Calculated properties

| Formula | Symmetry | System | Theory | Remark | Result | experiment |
|---|---|---|---|---|---|---|
| NiAs-type MgS | - | - | PET-OMAD-S (machine-learned potential) | - | atomic volume 17 A^3/atom | MgS (Fm-3m): volume = 17.61 Å³/atom (diffraction) |
| VCr₃Si₄ | R3 | +2.4% isotropic strain within the (0001) plane | PW91 | - | atomic volume 13 A^3/atom | - |
| Ni₂WMoO₈ | C2/m | - | PBE+U | - | formation energy -1.9 eV per atom | - |
| Co3SeSn2S | R3m | - | PBE | - | formation energy -0.3 eV per atom | - |
| TiAuCu₂ | P4/mmm | - | PBEsol | - | length of lattice vector a 3.151 Å; c-axis length 5.698 Å; D_calc 10.91 g/cm³; average nearest-neighbour interatomic distance 2.634 Å | - |
| LiGaSSe | - | ultrathin sheet, in the unit cell of InGaSSe | LDA | doubtful | electron affinity 6.0 eV | - |
| PdNi₃Si₄ | Pm | uniaxial strain ∥ [001]: +2% | PBEsol | - | maximum first-shell bond length around silicon 2.733 Å; strain averaged over the two transverse directions -0.744 % | - |
| In2AlP2As | Imm2 | -2% uniaxial strain along [010] | PBE | - | theoretical E_g^dir 1.058 eV | - |
| ordered In₀.₅Ga₀.₅N | Pmmn | - | PBEsol | - | atomic volume 13 A^3/atom | - |
| H₂MnO₂ | - | ultrathin sheet, in-plane strain: +1%, biaxial | MACE-MPA-0 (machine-learned potential) | - | ΔE vs. the undeformed cell 1.098 meV per atom; mean in-plane stress (σ_xx + σ_yy)/2 (negative in compression) 0.868 N/m | - |
| alpha-BeCl₂ | - | +1% isotropic strain within the (100) plane | r2SCAN+D3(BJ) | - | unit cell dimension b 9.831 Å; c-axis length 5.255 Å; D_calc 1.998 g/cm³; average nearest-neighbour interatomic distance 2.029 Å; shortest Be–neighbor distance in the first coordination shell 2.029 Å; maximum first-shell bond length around beryllium 2.029 Å | BeCl2 (Ibam): a = 5.285, b = 9.807, c = 5.227 Å (diffraction, on the paper's own axes); unstrained BeCl2 (α' (metastable, orthorhombic body-centred, SiS2 type), Ibam): density = 1.89 g/cm³ (X-ray) |
| trigonal Te | P3121 | -1% biaxial strain in the (0001) plane | PET-MAD-S 1.6+D3(BJ) (machine-learned potential) | - | ΔE vs. the undeformed cell 0.416 meV per atom; average in-plane stress (σ_xx + σ_yy)/2 (tensile > 0) -0.187 GPa | - |
| TaNb₂P₃ | C2 | - | PBEsol | - | formation energy -1.1 eV per atom | - |
| CuSnO₂ | P4mm | - | PW91 | - | density of states N(E) averaged over approximately E_F ± 0.2 eV 0.441 states/eV per atom; ⟨v_F⟩ 3.312 10⁵ m/s | - |
| NbAs | I4₁md | +3% strain along [100], no Poisson relaxation | PBE | - | ΔE vs. the undeformed cell 12.38 meV per atom; uniaxial stress (tension positive) 7.160 GPa | - |
| PdNiAu2Sn4 | P-3m1 | +2.4% biaxial strain in the (0001) plane | PBEsol | - | atomic volume 21 A^3/atom | - |